Within PBEsol, TbY2AuZn2 intermetallic (P-3m1) is found to have an average volume per atom of 22.1 Å3/atom. CaSiAs2 (I-42d) was studied in PBEsol, where its ΔH_f equals -0.57 eV/atom. Within LDA, manganese silicide (Mn3Si) (Fm-3m) is found to have a DOS within ~0.2 eV of E_F of 1.240 states/eV per atom, a Fermi velocity averaged over the Fermi surface of 1.684 10⁵ m/s, a spin polarisation in the vicinity of the Fermi level of 51.88 % and a largest single-site spin moment (m_max) of 1.763 μ_B. Experimentally, it has an ordered moment of 2 μB (Heusler type, for Mn, Mn I site, approximate). CrTiSi3C5 (P3m1) was studied in r2SCANh, where its calculated band gap equals 0.75 eV. Within PET-MAD-S 1.6 (machine-learned potential), calcium copper oxide (Ca2CuO3) (Immm) (under uniaxial strain of +0.5% in the [001] direction) is found to have an average volume per atom of 12.4 Å3/atom. As measured, unstrained Ca2CuO3 (Immm) has a volume of 12.56 Å³/atom (diffraction). Within HSE06, Sr4ZnIn (P4/mmm) (-2.4% uniaxial strain along [001]) is found to have an average volume per atom of 39.6 Å3/atom. BaTe (Pm-3m) (-1% biaxial strain in the (001) plane) was studied in vdW-DF-cx, where its strain energy equals 2.192 meV/atom and its mean in-plane stress (negative in compression) equals -0.966 GPa. Within SevenNet-0 (machine-learned potential), lithium lead selenide (Li2PbSe3) (Imm2) (remark: doubtful: it relaxed to a cell whose proportions differ from the given one's by over 8%) is found to have a ΔH_f of -0.66 eV/atom.